Li5VO4F (space group #8); PBE+U; volume: 9 Å³ per atom
Cd3ZnSe4 (space group P3m1), -0.75% biaxial strain in the (0001) plane; Stillinger-Weber (force field); volume: 26 Å³ per atom
ScAu2 (space group #191), pressure: 3 GPa; r2SCAN; volume: 18 Å³ per atom
MnCoSb4 (space group #10), -2% axial strain in the [100] direction; MACE-MPA-0 (machine-learned potential); volume: 21 Å³ per atom
stannite-type silver zinc tin sulfide, (110) biaxial strain, ε = -0.75%; optB88-vdW; volume: 24 Å³ per atom
Ti2NbCN2 (space group #164), (0001) biaxial strain, ε = -4.5%; MACE-MPA-0 (machine-learned potential); volume: 10 Å³ per atom
ordered AlSb0.25As0.5P0.25 (space group #111); PET-OMAD-S+D3(BJ) (machine-learned potential); volume: 23 Å³ per atom
VNb3N4 (space group #166), pressure: 4 GPa; r2SCAN; volume: 10 Å³ per atom
HfGeO4 (hafnium germanate) (space group #31); MACE-MPA-0 (machine-learned potential); volume: 18 Å³ per atom [observed: HfGeO4 (I41/a): volume = 10.34 Å³/atom (diffraction)]
AlBN2 (space group #59); rev-vdW-DF2; volume: 9 Å³ per atom
Fe2Pt3Ni3 (space group #99), (001) biaxial strain, ε = -1%; PET-OMat-S (machine-learned potential); volume: 13 Å³ per atom
defect chalcopyrite zinc aluminum selenide; r2SCAN; volume: 24 Å³ per atom [observed: volume = 23.58 Å³/atom (diffraction)]
ordered NiSn0.75Si0.25 (space group #6); r2SCAN; volume: 16 Å³ per atom
rock-salt vanadium monocarbide, (001) biaxial strain, ε = -1%; SCAN; volume: 9 Å³ per atom [observed: unstrained VC (Fm-3m): volume = 9.14 Å³/atom (diffraction)]
L21 Ni2MnGe; r2SCAN; volume: 12 Å³ per atom
Mg2Al5 (space group #139); PBEsol; volume: 18 Å³ per atom